Computed values

## alpha-PbO2-type SnO2 (Pbcn)
DFT-LDA results
remark: doubtful
atomic volume: 11.7 A^3/atom
experimental value: SnO2 (P42/mnm): volume = 11.92 Å³/atom (diffraction)

## Cu
PBE+D3(BJ) results
atomic volume: 11.3 A^3/atom
experimental value: volume = 11.83 Å³/atom (diffraction)

## TaNb4N5 (C2/m)
optB88-vdW results
atomic volume: 11.0 A^3/atom

## YAlN2 (P3m1)
DFT (PBEsol) results
atomic volume: 14.0 A^3/atom

## Au
r2SCAN meta-GGA results
atomic volume: 17.8 A^3/atom
experimental value: volume = 16.88 Å³/atom (293 K, diffraction)

## ZrTaC2 (P3m1)
DFT (PBE) results
atomic volume: 12.1 A^3/atom

## CaBi2SnO6 (R-3), +1.5% biaxial strain in the (0001) plane
AM05 results
atomic volume: 15.4 A^3/atom

## tetragonal GeS2 (I-42d)
DFT-LDA results
atomic volume: 22.0 A^3/atom
experimental value: volume = 22.88 Å³/atom (diffraction)

## Lu6ZnSnC2 (P4/mmm)
PET-MAD-S 1.6 (machine-learned potential) results
atomic volume: 20.7 A^3/atom

## Ba2HfZrO6 (P4/mmm)
DFT-LDA results
atomic volume: 14.1 A^3/atom

## TiWC (P3m1)
PET-OMAD-S (machine-learned potential) results
atomic volume: 12.3 A^3/atom

## NbWS2Se2 (P3m1)
DFT-LDA results
atomic volume: 18.8 A^3/atom

## C5Si (P3m1), +0.75% (0001) biaxial strain
PET-OMat-S (machine-learned potential) results
atomic volume: 7.4 A^3/atom

## ScCu2PS2 (I4/mmm)
DFT (PBEsol) results
atomic volume: 17.7 A^3/atom

## Pb5Se3Te2 (C2/m), -0.5% (001) biaxial strain
GFN1-xTB (tight binding) results
atomic volume: 27.3 A^3/atom

## Ga3PAsSb (P3m1)
DFT (PBEsol) results
atomic volume: 23.7 A^3/atom

## trigonal Te
DFT-LDA results
atomic volume: 31.4 A^3/atom
experimental value: volume = 34.00 Å³/atom (diffraction)

## Si2GeO6 (C222), under 10 GPa
PET-OMAD-S+D3(BJ) (machine-learned potential) results
atomic volume: 13.3 A^3/atom

## Sn2Zn2SSe3 (Pm), under 2 GPa
DFT-LDA results
atomic volume: 22.8 A^3/atom

## TlNbO3 (Pbcm)
SevenNet-l3i5 (machine-learned potential) results
atomic volume: 19.5 A^3/atom

## NiAgIn (P3m1)
SevenNet-l3i5 (machine-learned potential) results
atomic volume: 16.9 A^3/atom

## HfOs (Pm-3m), -1% biaxial strain in the (111) plane
MACE-MPA-0 (machine-learned potential) results
atomic volume: 17.0 A^3/atom
experimental value: unstrained HfOs (Pm-3m): volume = 16.99 Å³/atom (diffraction)

## Al7As4Sb3 (R3m), +1% (0001) biaxial strain
DFT-LDA results
atomic volume: 25.2 A^3/atom

## ErNi2Si2 (I4/mmm), +3% (100) biaxial strain
CHGNet 0.3.0 (machine-learned potential) results
atomic volume: 15.0 A^3/atom
experimental value: unstrained ErNi2Si2 (I4/mmm): volume = 14.84 Å³/atom (295 K, diffraction)

## Ge2SbAlTe5 (P3m1), under 0.5 GPa
rev-vdW-DF2 results
atomic volume: 28.1 A^3/atom

## SnSi7 (Pm), -0.5% biaxial strain in the (001) plane
DFT (PBE) results
atomic volume: 21.9 A^3/atom

## WMoN2 (P-3m1), under 8 GPa
AM05 results
atomic volume: 9.6 A^3/atom

## ZnPb3O4 (P4mm), under uniaxial strain of +0.5% in the [100] direction
revPBE+D3(BJ) results
atomic volume: 18.0 A^3/atom

## VSnSe4 (P2/m), under uniaxial strain of +3.6% in the [001] direction
PBE+D3(BJ) results
atomic volume: 22.6 A^3/atom

## Y2Sc2AlInN6 (P2/m), -1.5% (001) biaxial strain
DFT (PBEsol) results
atomic volume: 11.8 A^3/atom

## TiWSi4 (Amm2), under uniaxial strain of -2% in the [100] direction
PET-MAD-S 1.6 (machine-learned potential) results
atomic volume: 13.7 A^3/atom

## Ti6TaVC4 (Cm), under 6 GPa
r2SCAN meta-GGA results
atomic volume: 12.6 A^3/atom